{"compound": "orthorhombic SrZn2Al5", "space_group": "Immm", "system": "(010) facet, 14.6 Å film", "method": "hybrid DFT (HSE06)", "work function [eV]": 4.00}
{"compound": "orthorhombic NbW3Mo8", "space_group": "Cmmm", "system": "(010) facet, 4.7 Å film", "method": "r2SCAN+SOC", "electronic density of states near the Fermi level (within about 0.2 eV) [states/eV per atom]": 1.490}
{"compound": "tetragonal Ir3PtAl4", "space_group": "P4/mmm", "system": "(110) facet, 4.1 Å film", "method": "MS-PBEl", "calculated VBM–CBM gap [eV]": 0.00}
{"compound": "trigonal Pt2In3", "space_group": "P-3m1", "method": "HSE12", "electronic density of states near the Fermi level (within about 0.4 eV) [states/eV per atom]": 0.179}
{"compound": "rhombohedral LuAlB2O6", "space_group": "R-3", "method": "PBE0-1/3", "calculated largest energy gap near the Fermi level [eV]": 9.475, "calculated energy gap between occupied and unoccupied states [eV]": 9.475}
{"compound": "hexagonal Fe3AlSi2", "space_group": "P6/mmm", "method": "DFT (r2SCAN)", "net magnetization [Bohr magnetons per atom]": 0.79}
{"compound": "tetragonal SrIn8", "space_group": "I4/mmm", "method": "DFT-LDA", "electronic density of states near the Fermi level (within about 0.2 eV) [states/eV per atom]": 0.433}
{"compound": "AuAlS2", "space_group": "P2/c", "system": "(010) surface, 7.1 Å film", "method": "DFT (r2SCAN)", "average distance from each atom to its closest neighbor [Å]": 2.294, "slab thickness between the outermost nuclei [Å]": 6.425, "shortest interatomic distance [Å]": 2.267}
{"compound": "AsP", "space_group": "C2/m", "system": "sheet, 2 layers", "method": "HSE06+D3(BJ)", "calculated VBM–CBM gap [eV]": 1.55, "lab value": "bulk AsP (alloy, Cmce): band gap 0.23 eV (FTIR absorption)"}
{"compound": "Fe2IrAl3", "space_group": "P4/mmm", "system": "(110) surface, 8.2 Å film", "method": "DFT (PBEsol)", "net magnetization [Bohr magnetons per atom]": 0.46}
{"compound": "tetragonal La4YSe5", "space_group": "I4/m", "system": "(001) facet, 6.0 Å film", "method": "DFT (r2SCAN)", "electronic density of states near the Fermi level (within about 0.2 eV) [states/eV per atom]": 0.415}
{"compound": "monoclinic AlGa3Se4TeS", "space_group": "Pm", "method": "PET-OMat-S+D3(BJ) (machine-learned potential)", "polycrystalline transverse sound velocity [km s⁻¹]": 2.084, "θD from the mean sound velocity [K]": 227.7}
{"compound": "monoclinic Zr2InN", "space_group": "P21/m", "system": "oxygen atom occupying a nitrogen lattice site (O(N)), 1 in 8", "method": "DFT (r2SCAN)", "electronic density of states near the Fermi level (within about 0.4 eV) [states/eV per atom]": 0.519}
{"compound": "monoclinic Ti4Mo3", "space_group": "Cm", "system": "(010) facet, 4.7 Å film", "method": "optPBE-vdW", "electronic density of states near the Fermi level (within about 0.2 eV) [states/eV per atom]": 1.231}
{"compound": "cubic CoCuAl2", "space_group": "Fm-3m", "method": "hybrid DFT (HSE06)", "calculated VBM–CBM gap [eV]": 0.00}
{"compound": "calciotantite (CaTa4O11)", "system": "hafnium atom occupying a tantalum lattice site (Hf(Ta)) (site 2 of 2), 1 in 8", "method": "r2SCAN+D3(BJ)", "substitution energy E_sub [eV]": 1.10}
{"compound": "orthorhombic Cd2Zn3S4Se", "space_group": "Imm2", "method": "r2SCAN+rVV10", "calculated minimum direct energy gap [eV]": 1.679}
{"compound": "monoclinic GaAl3N2P2", "space_group": "Cm", "system": "(010) facet, 5.2 Å film", "method": "DFT (r2SCAN)", "E_vac − E_CBM [eV]": 3.72}
{"compound": "rhombohedral Y2InN", "space_group": "R-3m", "system": "phosphorus atom occupying a nitrogen lattice site (P(N)), 1 in 7", "method": "HSEsol", "electronic density of states near the Fermi level (within about 0.4 eV) [states/eV per atom]": 0.412}
{"compound": "orthorhombic RuNi5", "space_group": "Pmmn", "system": "(010) facet, 7.5 Å film", "method": "HISS", "net magnetization [Bohr magnetons per atom]": 1.07}
{"compound": "orthorhombic InGa4P4As", "space_group": "Imm2", "method": "TASK", "calculated largest energy gap near the Fermi level [eV]": 2.111, "calculated energy gap between occupied and unoccupied states [eV]": 2.111}
{"compound": "HfO2", "space_group": "Pca21", "method": "GW (G₀W₀@r2SCAN)", "calculated largest energy gap near the Fermi level [eV]": 6.220, "calculated energy gap between occupied and unoccupied states [eV]": 6.220, "lab value": "HfO2 (amorphous): band gap 5.7 eV (electron energy loss spectroscopy)"}
{"compound": "orthorhombic Si2GeSn", "space_group": "Ama2", "method": "PET-OMAD-S (machine-learned potential)", "formation energy per atom [eV atom⁻¹]": 0.14}
{"compound": "BiSF", "space_group": "P63mc", "system": "(11-20) surface, 4.0 Å film", "method": "DFT (PBEsol)", "E_vac − E_CBM [eV]": 3.60}